{"formula": "In5P3Te3", "sg": "Pc", "xc": "hybrid DFT (HSE06)", "calculated VBM–CBM gap [eV]": 0.6}
{"formula": "tetraindium triselenide", "sg": "#58", "xc": "HSEsol", "calculated VBM–CBM gap [eV]": 0.6, "measured": "band gap 0.62 eV (optical measurement)"}